Within DFT-r2SCAN, CsBrF2 (space group No. 194) is found to have a theoretical band-gap energy of 3.69 eV.

CrCu3Te3Se (space group No. 160) was studied in DFT-r2SCAN, where its theoretical band-gap energy equals 0.00 eV.

Mg4RhNi (space group I422) was studied in optB86b-vdW, where its theoretical band-gap energy equals 0.00 eV.

the platinum zinc nitride Pt6Zn2N (space group No. 123) (on the lattice of Ni6Zn2N) was studied in DFT-r2SCAN, where its theoretical band-gap energy equals 0.00 eV.

Within DFT-HSE06, Mg2ScPd3 intermetallic (space group No. 123) (+1.5% uniaxial strain along [110]) is found to have a theoretical band-gap energy of 0.00 eV.

CaTiO3 (space group R-3) was studied in DD-r²SCANH, where its theoretical band-gap energy equals 6.32 eV. When CaTiO3 (Pnma) is measured, the band gap is 3.5 eV (approximate value).

CdSe (space group Fm-3m) (-1% biaxial strain in the (001) plane) was studied in DFT-PBEsol, where its theoretical band-gap energy equals 0.00 eV. In the lab, unstrained CdSe (phase not stated) shows a band gap of 1.7 eV (bulk macrocrystals).

Within optB86b-vdW, ordered Mo0.75W0.25N2 (space group No. 187) is found to have a theoretical band-gap energy of 1.06 eV.

InAl2P2Sb (space group No. 8) (+1.2% uniaxial strain along [100]) was studied in DFT-HSE06, where its theoretical band-gap energy equals 1.66 eV.

Within DFT-HSE06, Y2GaTe (space group R-3m) is found to have a theoretical band-gap energy of 0.00 eV.

ZnAgAsO4 (space group Cmcm) was studied in r²SCAN+D3(BJ), where its theoretical band-gap energy equals 1.15 eV.

Mg3Rh3Ge (space group R-3m) was studied in DFT-PBEsol, where its theoretical band-gap energy equals 0.00 eV.

Co3NiMn4 intermetallic (space group No. 229) was studied in optB88-vdW, where its theoretical band-gap energy equals 0.00 eV.

Within DD-RSH-CAM+SOC, the bismuth indium sulfide Bi3InS6 (space group No. 160) (+3% biaxial strain in the (0001) plane) is found to have a theoretical band-gap energy of 0.72 eV.

the manganese iron boride MnFeB2 (space group No. 38) (+3% biaxial strain in the (001) plane) was studied in DFT-HSE06, where its theoretical band-gap energy equals 0.00 eV.

K3Br2ClF6 (space group No. 12) was studied in RS-DDH, where its theoretical band-gap energy equals 7.33 eV.

Within LDA+SOC, the yttrium zinc silicide YZn2Si2 (space group No. 12) (on the lattice of YAl2Si2) is found to have a theoretical band-gap energy of 0.00 eV.

MnPd8 intermetallic (space group No. 139) was studied in DFT-HSE06, where its theoretical band-gap energy equals 0.00 eV.

chalcopyrite ZnGeAs2 (-2% uniaxial strain along [100]) was studied in evGW0@r²SCAN, where its theoretical band-gap energy equals 1.17 eV. Experiment gives unstrained ZnGeAs2 (I-42d) a band gap of 1.15 eV.

ordered In0.75Ga0.25Se0.75S0.25 (space group No. 8) (at 4 GPa) was studied in HSE06+D3(BJ), where its theoretical band-gap energy equals 1.45 eV.

the lanthanum hafnium niobium oxide LaHfNbO6 (space group No. 163) was studied in DFT-HSE06, where its theoretical band-gap energy equals 5.39 eV.

6H-CdI2 (space group P3m1) was studied in DD-r²SCANH, where its theoretical band-gap energy equals 3.95 eV. Measurements on CdI2 (phase not stated) find a band gap of 3.48 eV.

Pb3SnSe4 (space group R-3m) was studied in HISS, where its theoretical band-gap energy equals 0.56 eV.

Within WC, HfTiNbIn intermetallic (space group No. 99) is found to have a theoretical band-gap energy of 0.00 eV.